Computed values

formula & space group & system & expt. & theory & remark & result \\
\hline
Na6OTe2 & P-3m1 & (10-10) surface, 5.9 Å film & - & HSE06 & - & mean distance to the nearest neighbour 2.512 Å; distance between the film's outermost nuclei 3.941 Å; shortest distance between two atoms 2.241 Å \\
indium titanium fluoride In$_2$TiF$_6$ & C2/m, No. 12 & S$_\text{F}$ (site 1 of 2), site fraction 1/18 & - & r2SCAN & - & largest spin moment on one atom 0.211 μB \\
YCo$_2$Zn intermetallic & R3m, No. 160 & - & - & HSE06 & - & theoretical band gap 0.0 eV \\
BaCuO$_2$ (barium cuprate) & P3$_1$21, No. 152 & (10$\bar{1}$0) facet, 16.3 Å thick layer & - & r2SCAN & - & work function 3.8 eV \\
Sr$_2$Zn$_6$Ga$_3$ intermetallic & - & (10$\bar{1}$0)-cut slab, thickness t ≈ 13 Å (ordered-cell indices), Tl substitution at the outermost Ga sites & - & SOGGA & - & density of states within about 0.2 eV of the Fermi level 0.372 states/eV per atom \\
titanium chromium carbide TiCrC & R3m, No. 160 & (11$\bar{2}$0) facet, 7.4 Å thick layer & - & LDA & doubtful: it includes the strain energy of another functional's geometry & surface energy 3.3 J/m2 \\
Li5NBr2 & Immm & (010) surface, 12.0 Å film & - & PBEsol & - & theoretical band gap 1.4 eV \\
Rh$_6$B$_2$Sn$_3$Bi$_2$ & P$\bar{6}$2m, No. 189 & V$_\text{B}^{0}$ (site 2 of 2), 26 atoms per supercell, pure elements as reference & - & PBEsol & - & formation energy 1.7 eV \\
orthorhombic BFO (100) surface & - & 11.1 Å thick layer & - & MACE-MPA-0 (machine-learned potential) & not the ground state & surface energy 0.7 J/m2 \\
AgLi$_2$AsS$_4$ (100) surface & I$\bar{4}$2m, No. 121 & 11.1 Å thick layer & - & HSE06 & - & electron affinity 4.3 eV \\
tetragonal perovskite lead titanium oxide & - & Sn$_\text{Pb}$, site fraction 1/8 & - & HSE06 & - & theoretical widest gap near the Fermi level 2.592 eV; theoretical gap between filled and empty levels 2.592 eV \\
GeSi11C2 & Cm & neutral Si-on-C antisite (site 2 of 2), 28-atom cell, from the pure elements & - & MS-PBEl & doubtful: it includes the strain energy of another functional's geometry & formation energy -0.9 eV \\
Rb4Hg2O & C2/m & (010) surface, 6.3 Å film & - & PBEsol & - & density of states within about 0.2 eV of the Fermi level 0.582 states/eV per atom \\
HfPdCu intermetallic & - & (110)-cut slab, approximately 7 Å thick, with Co on the outermost Cu sites & - & HSE06 & - & net magnetic moment 0.3 μB/atom \\
CdAg$_2$GeSe$_3$Te (010) surface & Cm, No. 8 & 16.8 Å thick layer & - & LDA & - & electron affinity 5.1 eV \\
Sr4Sb2N & I4/mmm & - & - & PBEsol & without LO-TO splitting & highest zone-center phonon frequency 336 cm-1 \\
copper indium silicide Cu$_6$InSi & Pmm2, No. 25 & Cu$_\text{Si}^{0}$, simulation box of 32 atoms & - & optPBE-vdW & - & density of states within about 0.4 eV of the Fermi level 0.294 states/eV per atom \\
Mg4ScZn5 & P4/mmm & - & - & HSE06 & doubtful & density of states within about 0.2 eV of the Fermi level 0.304 states/eV per atom \\
magnesium mercury zinc selenide MgHg$_2$ZnSe$_4$ & I$\bar{4}$2m, No. 121 & - & - & LDA & doubtful: the gap is so narrow that the bands may be inverted & mean electron effective mass 0.03 m_e \\
Sn$_4$Ga$_2$In$_2$Sr$_5$Ba & C2, No. 5 & - & - & r2SCAN & - & volume 33 Å³/atom \\
Tl4InBr5 & I4/m & (100) surface, 15.5 Å film & - & LDA & - & electron affinity 3.5 eV \\
Co (cobalt metal) & P6/mmm, No. 191 & (10$\bar{1}$0) facet, 11.2 Å thick layer & bulk Co (P63/mmc): band gap = 0 eV (a metal, no gap) & r2SCAN & - & theoretical band gap 0.0 eV \\
scandium selenide Sc$_2$Se & Pnma, No. 62 & (100) facet, 10.8 Å thick layer & - & r2SCAN & - & density of states within about 0.2 eV of the Fermi level 0.939 states/eV per atom \\
TiSr$_2$O$_3$F$_2$ & P4/nmm, No. 129 & - & - & PBEsol & - & hole mass (harmonic mean over directions) 1.463 m_e; shear modulus (Hill average) 41.74 GPa; Young's modulus (Hill average) 109.6 GPa; elastic constant C11 174.4 GPa; elastic constant C12 69.74 GPa \\